First-principles data

When TaRe2MoP4 in No. 156 is calculated with PBEsol (remark: without LO-TO splitting), the ω_max(Γ) is 423 cm^-1.

When CdZn2HgSeTe3 in No. 8 (+2% biaxial strain in the (001) plane) is calculated with BEEF-vdW (remark: without LO-TO splitting), the ω_max(Γ) is 166 cm^-1.

We ran vdW-DF2 on SnZnSe2 in No. 160 (at 4 GPa) (remark: without LO-TO splitting) and found that its ω_max(Γ) is 225 cm^-1.

We ran HSE06 on Mn2CoSn in No. 216 (+2.4% uniaxial strain along [111]) (remark: without LO-TO splitting) and found that its ω_max(Γ) is 238 cm^-1.

We ran r²SCAN on CsRbV2As4 in No. 216 (remark: without LO-TO splitting) and found that its ω_max(Γ) is 342 cm^-1.

We ran PBEsol on lithium orthoniobate (Li3NbO4) in No. 139 (at 1.5 GPa) (remark: without LO-TO splitting) and found that its ω_max(Γ) is 687 cm^-1.

We ran PBEsol on SrCu2O2 in No. 141 (+1.6% uniaxial strain along [110]) (remark: without LO-TO splitting) and found that its ω_max(Γ) is 609 cm^-1.

We ran PBEsol on FrBrCl in No. 12 (at 4 GPa) (remark: without LO-TO splitting) and found that its ω_max(Γ) is 269 cm^-1.

We ran r²SCAN on ZrTiCo2Cu2In2 in P-4m2 (+1.6% biaxial strain in the (110) plane) (remark: without LO-TO splitting) and found that its ω_max(Γ) is 243 cm^-1.

We ran PBEsol on BeZn2STe2 in No. 186 (remark: without LO-TO splitting) and found that its ω_max(Γ) is 578 cm^-1.

We ran r²SCAN on AgAlSnSe4 in No. 82 (remark: without LO-TO splitting) and found that its ω_max(Γ) is 363 cm^-1.

We ran PBEsol on K2CaZrS4 in No. 10 (remark: without LO-TO splitting) and found that its ω_max(Γ) is 305 cm^-1.

When NbTi2C2 in No. 166 is calculated with PET-OMAD-S (machine-learned potential) (remark: without LO-TO splitting), the ω_max(Γ) is 633 cm^-1.

We ran PBEsol on tetragonal double perovskite strontium zinc tungstate (remark: without LO-TO splitting) and found that its ω_max(Γ) is 829 cm^-1. In experiments on Sr2ZnWO6 (P21/c), the highest zone-centre phonon is 855 cm⁻¹ (powder, Raman).

When LaAgSi in I41md (-1.2% biaxial strain in the (001) plane) is calculated with HSE06 (remark: without LO-TO splitting), the ω_max(Γ) is 297 cm^-1.

When MnP-type nickel monosilicide in No. 62 (+2% biaxial strain in the (100) plane, other dimensions held) is calculated with GFN1-xTB (tight binding) (remark: doubtful: it relaxed to a cell whose proportions differ from the given one's by over 8%; without LO-TO splitting), the ω_max(Γ) is 278 cm^-1. When NiSi (Pnma) is measured, the highest zone-centre phonon is 398 cm⁻¹ (film, Raman scattering at room temperature).